Simulation summary

LaSO (Cmce), (010) plane strained biaxially by -2.4%; PBEsol+D3(BJ); volume 18 Å^3/atom; vs experimental value: unstrained LaSO (Cmce): volume 19.43 Å³/atom (diffraction)
C₂H₂N₂S (Pnma), under 2 GPa; rVV10; volume 12 Å^3/atom
AuRb₄I₂Cl (P1̄); DFT (r2SCAN) (remark: doubtful); direction-averaged hole mass mh (harmonic mean) 3.514 m₀
Ag₃Pt (Pm3̄m); PET-OMat-S (machine-learned potential); lowest zone-center optical phonon frequency (negative if imaginary) 108.0 cm-1
W₅Mo₄ (C2/m), (001) plane strained biaxially by -1%; DFT (r2SCAN); a-axis lattice constant 9.390 Å; b-axis lattice constant 4.431 Å; unit cell dimension c 8.217 Å; D_calc 15.36 g cm⁻³; average nearest-neighbor distance 2.709 Å; shortest Mo–X distance (X in the first shell) 2.708 Å
GaSnCl₅ (Immm); SevenNet-l3i5 (machine-learned potential); volume 29 Å^3/atom
MoCaS₄ (I4₁/a); hybrid DFT (HSE06); formation energy -0.9 eV/atom
Al₅CuIrTi (P3m1); DFT-LDA; density of states N(E) averaged over approximately EF ± 0.2 eV 0.388 states/eV per atom
SnPt₂Sc (Cmcm); DFT (r2SCAN); D_calc 12.37 g cm⁻³; average nearest-neighbor distance 2.744 Å; a-axis lattice constant 3.452 Å; b-axis lattice constant 12.05 Å; unit cell dimension c 7.148 Å; average distance from the Sn site to its 9 nearest neighbors 2.917 Å
C₁₀H₆Al₂F₄N₄ (C2/m), in the C₁₀H₆Ga₂F₄N₄ lattice; HSE06+BSE; binding energy Eb of the lowest-energy direct exciton 1.692 eV; EX (lowest bright state) 3.444 eV; refractive index n at 589 nm with electron-hole interaction 1.727
Pd₂La (Fd3̄m); hybrid DFT (HSE06); formation energy -0.9 eV/atom
C₁₀H₁₂As₂O₈S₂ (P1̄); r2SCAN+D3(BJ); calculated energy band gap 1.4 eV
Pd₂AsTe (P6̄m2); DFT (PBEsol); formation energy -0.3 eV/atom
C2N2Se3 (Pnma); r2SCAN+D3(BJ); d_max from Se to its first coordination shell 2.351 Å
Pb₄Ti₇ (R3̄m); DFT (r2SCAN); calculated energy band gap 0.0 eV
ReMoSe₂Te₂ (P6̄m2); rev-vdW-DF2; calculated energy band gap 0.0 eV
LaF₃ (lanthanum fluoride) (P6₃/mmc); hybrid DFT (HSE06); volume 14 Å^3/atom; vs experimental value: volume 13.70 Å³/atom (diffraction)
InZnPTe (R3m); N12; me* 0.08 m₀
Sn3As2Se6 (P-31m); DFT (r2SCAN); formation energy -0.2 eV/atom
SnH₃Cl (Cmc2₁), under 1 GPa; DFT-LDA; direction-averaged hole mass mh (harmonic mean) 1.354 m₀
Ca₃BaGe₄O₁₂ (Pm); PET-OMat-S (machine-learned potential) (remark: doubtful); volume 11 Å^3/atom
Mn₂CaCs₂Te₄ (C2/m), +2.4% (010) biaxial strain, out-of-plane dimension fixed; PET-OMat-S (machine-learned potential); elastic strain energy 5.285 meV/atom; mean in-plane stress (negative in compression) 0.861 GPa
CuZn₇ (Fmmm); DFT (r2SCAN); K0 93 GPa
HgCd₂BeMg₂Se₆ (Pm); DFT-LDA (remark: doubtful: it includes the strain energy of another functional's geometry); formation energy -0.7 eV/atom
Hf₂Ag₄Se₅S (Pm); PET-OMat-S (machine-learned potential); G_Hill 7.99 GPa; Young's modulus (Voigt–Reuss–Hill average) 22.05 GPa; ν (Hill average) 0.381; longitudinal wave velocity of the polycrystalline aggregate 2.554 km/s; speed of sound (shear waves, polycrystal) 1.120 km/s; θD from elastic constants 126.4 K
AuAgNa₂Se₂ (P6̄m2); PET-OMat-S (machine-learned potential); G_Hill 11.44 GPa; Young's modulus (Voigt–Reuss–Hill average) 30.88 GPa; elastic modulus C11 88.13 GPa; elastic modulus C12 65.40 GPa; elastic modulus C13 11.56 GPa; elastic modulus C33 30.21 GPa
TiZr₄C₂Se (P6̄m2); r2SCAN+rVV10; volume 17 Å^3/atom
RbKMgSnTe4 (P422); DFT (PBEsol); me* 0.35 m₀
TiCuInCl₆ (P312), (0001) plane strained biaxially by -0.75%; DFT-LDA; calculated minimum vertical band gap 0.591 eV
SnCd₃S₃Se (P4/mmm), in the Cd₃ZnS₃Se lattice; DFT-LDA; density of states N(E) averaged over approximately EF ± 0.2 eV 0.162 states/eV per atom
zincblende zinc telluride; DFT (r2SCAN); me* 0.11 m₀; vs experimental value: electron mass 0.124 m_e (conduction band edge)
BeSe (beryllium selenide) (P6₃/mmc), under 8 GPa; DFT-LDA; calculated minimum vertical band gap 2.550 eV; vs experimental value: BeSe (zincblende, F-43m) at ambient pressure: smallest direct gap 5.5 eV (direct gap at zone centre)